Simulation summary

r2SCAN meta-GGA gives the Bi_{Nb} defect in N₃NbTi₂ (space group I4/mmm, no. 139) (1 in 5) a density of electronic states g(E) within roughly 0.4 eV on either side of the Fermi level of 0.431 states/eV per atom.

SevenNet-0 (machine-learned potential) gives monoclinic AlGaO3 (space group C2/m) an E_form of -2.45 eV per atom.

vdW-DF2 predicts that a 2D slab of HfS₃ (space group P2₁/m, no. 11) (2 layers) has a conduction band minimum below the vacuum level of 5.06 eV.

PBE+U predicts that orthorhombic CrO₃Y (remark: not the ground state) has a largest on-site spin moment of 2.866 μB. As measured, it has an ordered moment of 2.96 μB (for Cr, 4.2 K).

DFT (PBE) gives the (10-10) surface of Ta2N (space group P-3m1) (8.1 Å film) a density of electronic states g(E) within roughly 0.2 eV on either side of the Fermi level of 0.641 states/eV per atom.

AM05 gives a (110)-oriented surface of NiSiV (space group F4̄3m, no. 216) (3.8 Å film) a net magnetization of 0.33 μB/atom.

revPBE predicts that a film with its surfaces parallel to the (101̄0) planes of Ru (about 7 Å thick, with Ni for the outermost Ru) has a density of electronic states g(E) within roughly 0.2 eV on either side of the Fermi level of 1.382 states/eV per atom.

HSE06 hybrid DFT predicts that a neutral Se-on-Te antisite (site 3 of 3) in a sheet of BiSb3Se3Te3 (20-atom cell) (remark: doubtful) has an ionization potential of 5.28 eV.

DFT (PBEsol) predicts that the F_{O} defect in tetragonal rutile O₂V (25% F) has a density of electronic states g(E) within roughly 0.4 eV on either side of the Fermi level of 0.466 states/eV per atom, a spin polarisation in the vicinity of the Fermi level of 92.43 %, a total magnetization of the cell of 3 μB and a largest on-site spin moment of 1.220 μB.

HSE06 hybrid DFT predicts that a (001)-oriented surface of rock-salt SeSn (14.9 Å film) has an ionization potential of 4.09 eV. Experimentally, SeSn (orthorhombic (GeS-type, Pnma)) has an ionisation energy of 4.92 eV ((100) face, XPS secondary cut-off).

r2SCAN meta-GGA predicts that a (112̄0)-oriented surface of MoN (space group P6₃/mmc, no. 194) (7.0 Å film) has a vacuum work function of 4.23 eV. In the lab, MoN (phase not stated) shows a work function of 5.33 eV (capacitor top electrode material).

DFT (PBEsol) gives a (110)-oriented surface of Mo₄Nb₃ (space group C2/m, no. 12) (4.4 Å film) a mean nearest-neighbor separation of 2.504 Å, a slab thickness between the outermost nuclei of 3.186 Å and a shortest interatomic contact of 2.395 Å.

PBE+D3(BJ) gives a 2D slab of MoSTe (space group R3m, no. 160) (2 layers) a cleavage energy E_cl of 0.79 J/m^2.

DFT (PBEsol) predicts that the (100) surface of Si3CGe2 (space group Imm2) (5.4 Å film) has a surface formation energy of 1.23 J/m^2.

GFN1-xTB (tight binding) gives GeSi₁₃ (space group R3m, no. 160) a G_VRH of 45.78 GPa, an E_VRH of 116.0 GPa, an elastic constant C11 of 151.2 GPa and an elastic constant C12 of 53.08 GPa.

DFT (PBEsol) gives the (11-20) surface of CuGaOS (space group P3m1) (6.9 Å film) a surface formation energy of 0.03 J/m^2.

DFT-LDA gives Al₂Ru (space group Fm3̄m, no. 225) an E_form of -0.32 eV per atom.

r2SCAN meta-GGA predicts that Ti4CN3 (space group Cmmm) has a cell parameter a of 6.033 Å, a lattice parameter b of 8.526 Å and a c lattice constant of 3.010 Å.

DFT (PBE) gives Ge substituting for Si in MnP-type NiSi (space group Pnma) (1 in 16) (remark: doubtful: the k-mesh, or the interpolation on it, may be too coarse) a cell parameter a of 5.168 Å, a lattice parameter b of 3.394 Å and a c lattice constant of 5.615 Å.

DFT (PBEsol) predicts that the neutral V_{Cu} defect in L11 CuPt (32-atom cell, Cu-rich) (remark: doubtful: it includes the strain energy of another functional's geometry) has a defect formation enthalpy ΔH_f of 1.70 eV.

revTPSS predicts that the neutral Al_{In} defect (next to 4 P) in Al₃As₂In₃P₄ (space group Cm, no. 8) (36-atom cell, from the pure elements) (remark: doubtful: it includes the strain energy of another functional's geometry) has a defect formation enthalpy ΔH_f of -0.91 eV.

PET-OMat-S (machine-learned potential) predicts that a 2D slab of rhombohedral GeSe (1 layer) (remark: doubtful: it includes the strain energy of another functional's geometry) has an E_form of -0.19 eV per atom.

SevenNet-l3i5 (machine-learned potential) predicts that a (010)-oriented surface of příbramite (CuSbSe₂) (space group Pnma, no. 62) (6.1 Å film) has a surface formation energy of 0.20 J/m^2.

DFT (PBEsol) predicts that a (101)-oriented surface of CoNiSi₄ (space group P4/mmm, no. 123) (9.2 Å film) has a density of electronic states g(E) within roughly 0.2 eV on either side of the Fermi level of 0.218 states/eV per atom.

optB88-vdW predicts that BaPtSi3 (space group I4mm) has a density of electronic states g(E) within roughly 0.4 eV on either side of the Fermi level of 0.318 states/eV per atom.

rev-vdW-DF2 predicts that the Si_{In} defect (next to 1 In and 3 Se) in ordered InTe₀.₅Se₀.₅ (space group P6₃mc, no. 186) (1 in 16) has a calculated gap between the highest occupied and lowest unoccupied levels of 0.000 eV.

HSE03 predicts that a (110)-oriented surface of chalcopyrite As₂SiZn (5.9 Å film) has a calculated E_gap of 0.40 eV. Experimentally, bulk As2SiZn (I-42d) has a band gap of 1.7 eV.

vdW-DF-cx predicts that a (110)-oriented surface of δ′-NTi₂ (5.9 Å film) has a vacuum work function of 3.42 eV.

SevenNet-0 (machine-learned potential) predicts that CrN₂Ti (space group P4/mmm, no. 123) has an elastic constant C44 of 62.41 GPa, a Poisson's ratio (Voigt–Reuss–Hill average) of 0.373, an aggregate compressional wave velocity V_P of 8.765 km s⁻¹, a polycrystalline transverse sound velocity of 3.942 km s⁻¹ and a θ_D from the mean sound velocity of 628.6 K.

DFT (PBEsol) gives a (010)-oriented surface of cotunnite-type CaH₂ (7.1 Å film) a conduction band minimum below the vacuum level of 1.40 eV.

DFT (PBE) predicts that AsGa₈P₆Sb (space group Cm, no. 8) has a V/N of 22.2 Å³/atom.

HSE06 hybrid DFT predicts that the (311) surface of SrB6 (space group Pm-3m) (3.8 Å film) has an ionization potential of 3.91 eV.